Simulation summary

## Ag8Ni in I4/mmm, tetragonal
DFT-r2SCAN results
density of states within about 0.2 eV of the Fermi level: 0.308 states/eV per atom

## Ga2Pt4ScTa in P-6m2, hexagonal, at 3 GPa
DFT-HSE06 results
density of states within about 0.2 eV of the Fermi level: 0.342 states/eV per atom

## C14H14I6Sn in Cc, monoclinic, at 3 GPa
DFT-HSE06 results
volume: 14.3 Å³ per atom
expt.: C14H14I6Sn (Cc) at ambient pressure: volume 16.88 Å³/atom (300 K, diffraction)

## N2NbTa in Imm2, orthorhombic, -3% isotropic strain within the (001) plane
vdW-DF2 results
computed band gap: 0.27 eV

## AuAlGeSe4 in I-4
DFT (LDA) results
mean electron mass: 0.10 electron masses

## Ru3Te4 in R-3m, rhombohedral, at the lattice parameters of Pt3Te4
r2SCAN+rVV10 results
density of states within about 0.2 eV of the Fermi level: 0.809 states/eV per atom

## CuIn2Ni in P-6m2, hexagonal
DFT-PBEsol results
density of states within about 0.2 eV of the Fermi level: 0.515 states/eV per atom

## chalcopyrite CuGaTe2 in I-42d, -1.5% uniaxial strain along [100]
DFT (LDA) results
mean electron mass: 0.04 electron masses

## Sr2MnBr6 in R-3, on the lattice of Ca2MnBr6
rev-vdW-DF2 results
largest spin moment on one atom: 4.371 μB

## Pb2SeBr2 in R-3m, -1.2% uniaxial strain along [1-100]
rev-vdW-DF2 results
volume: 32.7 Å³ per atom

## tetragonal O3SnSr
DFT-HSE06 results
lattice constant a: 5.674 Å
lattice constant c: 8.215 Å
density: 6.387 g/cm³
mean distance to the nearest neighbour: 2.159 Å
shortest distance from Sr to its first shell of neighbours: 2.598 Å
longest distance from Sr to its first shell of neighbours: 2.837 Å
expt.: O3SnSr (perovskite, Pnma): density 6.434 g/cm³ (from unit-cell volume)

## CaCl4I2RbV in C2, monoclinic, spin polarization neglected
mBEEF results
remark: doubtful: it includes the strain energy of another functional's geometry
energy relative to the ferromagnetic start: 1856 meV per V atom